Simulation summary

* tetragonal TlSe (I4/mcm): DFT-r2SCAN computed least direct gap 0.97 eV [lab value: smallest direct gap = 0.99 eV (in the basal plane, polarised optical measurement)]
* cesium samarium cadmium selenide (CsSmCdSe3) (Cmcm): vdW-DF3-opt2 (remark: 4f levels left out) computed least direct gap 1.93 eV [lab value: band gap = 2.47 eV (single crystal, (010) face)]
* cubic perovskite CsCaCl3 (Pm-3m): DFT-PBE computed least direct gap 5.56 eV
* Ag5IO6 (R-3c), geometry optimized with r2SCAN: an optimally tuned hybrid with spin-orbit coupling computed least direct gap 2.12 eV [lab value: band gap = 1.4 eV (optical)]
* K2CrO4 (Pnma): r2SCAN0 computed least direct gap 5.73 eV
* NaSmP2S6 (P21/c): r2SCAN0 (remark: 4f levels left out) computed least direct gap 4.88 eV
* CdCr2Se4 spinel: rVV10 computed least direct gap 0.46 eV [lab value: band gap = 1.3 eV (300 K)]
* Ce2O3 (P-3m1): HSE06+D3 computed least direct gap 2.79 eV [lab value: band gap = 2.4 eV (optical measurement)]
* KB3O5 (P21/c): AM05 computed least direct gap 5.41 eV
* LaCuOTe (P4/nmm): HSEsol computed least direct gap 2.14 eV [lab value: band gap = 2.4 eV (powder, optical measurement)]
* BiSbTeSe2 (R3m): r2SCAN+D4 computed least direct gap 0.64 eV [lab value: BiSbTeSe2 (alloy, R-3m): band gap = 0.26 eV (5 K, onset of infrared transmittance)]
* tantalum chloride (TaCl5) (C2/m): r2SCANh computed least direct gap 3.89 eV
* alpha-InCl (P213), on the r2SCAN+rVV10 structure: r2SCAN0 computed least direct gap 3.44 eV
* trigonal Te (P3121), on the r2SCAN+rVV10 structure: G0W0 from PBE computed least direct gap 0.43 eV [lab value: band gap = 0.33 eV (0 K)]
* Ba6Al4(B6O13)(B6O14)(BO3)2 (P-1): PBE+D3 computed least direct gap 4.66 eV
* rock-salt RbBr (Fm-3m), on the r2SCAN+rVV10 structure: B3LYP computed least direct gap 5.83 eV [lab value: band gap = 7.7 eV (single crystal)]